Simulation summary

| Compound | Space group | Case | Method | Result | experiment |
|---|---|---|---|---|---|
| rutile tin dioxide | - | (001) biaxial strain, ε = -2.4% | r²SCAN | atomic volume 11.7 Å^3/atom | unstrained SnO2 (P42/mnm): volume = 11.92 Å³/atom (diffraction) |
| ZrMoN2 | P-6m2 | - | GGA-PBEsol | directionally averaged resistivity–mean free path product 13.38 10⁻¹⁶ Ω m²; bulk resistivity × MFP, basal plane 12.21 10⁻¹⁶ Ω m²; c-axis resistivity scaling figure of merit (ρ0λ) 16.56 10⁻¹⁶ Ω m²; Poisson's ratio (Hill) 0.304; longitudinal acoustic velocity (polycrystalline average) 7.639 km s⁻¹; transverse acoustic velocity vT in polycrystalline form 4.054 km s⁻¹ | - |
| B2 ruthenium aluminide | - | biaxially strained by +2.4% in the (001) plane, cell otherwise fixed | GGA-PBEsol | calculated electronic band gap 0.00 eV | unstrained RuAl (Pm-3m): band gap = 0 eV (metallic, no gap) |
| TiPbSe3 | P4mm | - | DFT-LDA | DOS near EF (about ±0.2 eV) 0.143 states/eV per atom | - |